Simulation summary

| Formula | Symmetry | System | Functional | Mean atomic volume [Å³ per atom] | lab value |
|---|---|---|---|---|---|
| Sr2Mg2Ta3Fe2Ni2Sb5S2 | I-4m2, No. 119 | - | r2SCAN meta-GGA | 20.8 | - |
| Ge7Te8 | Fm-3m, No. 225 | - | r2SCAN+rVV10 | 26.6 | - |
| Rb2NaIn3Te6 | Fmmm, No. 69 | - | r2SCAN+rVV10 | 34.2 | - |
| Sn13Ge4 | Fd-3m | - | r2SCAN meta-GGA | 36.9 | - |
| Zr7MnCo12ZnInSn6 | Imm2, No. 44 | - | r2SCAN meta-GGA | 16.3 | - |
| Cs2BaGeCl6 | P21/c, No. 14 | - | r2SCAN+rVV10 | 34.0 | - |
| Mg2P2Se6 | P-31c, No. 163 | - | HSE06+D3 | 22.5 | Mg2P2Se6 (R-3): volume 23.91 Å³/atom (diffraction) |
| CaBiO3 | R3, No. 146 | - | r2SCAN meta-GGA | 14.9 | - |
| W4Re2C5 | R3m | - | r2SCAN meta-GGA | 10.8 | - |
| Na2TaN2 | R-3m, No. 166 | - | r2SCAN+rVV10 | 15.0 | - |
| KTaO2F | P3121, No. 152 | - | r2SCAN meta-GGA | 13.5 | - |
| BiAl2SbP2TeS8 | P1, No. 1 | - | r2SCAN+rVV10 | 28.6 | - |
| IrSn | P6/mmm, No. 191 | - | r2SCAN meta-GGA | 19.8 | IrSn (P63/mmc): volume 19.05 Å³/atom (diffraction) |
| WC-type molybdenum monocarbide | - | - | r2SCAN meta-GGA | 10.3 | - |
| MnFe3 | Fm-3m, No. 225 | - | r2SCAN meta-GGA | 12.5 | - |
| Zn3SeS2 | Cmc21, No. 36 | - | r2SCAN meta-GGA | 20.6 | - |
| CsAgTe | P63/mmc, No. 194 | - | r2SCAN+rVV10 | 36.7 | - |
| Au2Al7N7 | P3m1, No. 156 | - | r2SCAN meta-GGA | 11.6 | - |
| KAsP2O7 | P-1, No. 2 | non-spin-polarized | r2SCAN meta-GGA | 16.2 | - |
| KInGe3Si2 | Cmc21, No. 36 | - | r2SCAN meta-GGA | 23.4 | - |
| Ba8O7 | Fm-3m, No. 225 | - | r2SCAN+rVV10 | 22.5 | - |
| CdI2-type silicon(IV) sulfide | P-3m1, No. 164 | - | HSE06+D3 | 17.2 | SiS2 (I-42d): volume 21.34 Å³/atom (diffraction) |
| thallium monofluoride | P4/nmm, No. 129 | - | r2SCAN+rVV10 | 20.4 | volume 21.91 Å³/atom (diffraction) |
| PrOs4Si2 | Cmmm, No. 65 | - | r2SCAN meta-GGA | 16.2 | - |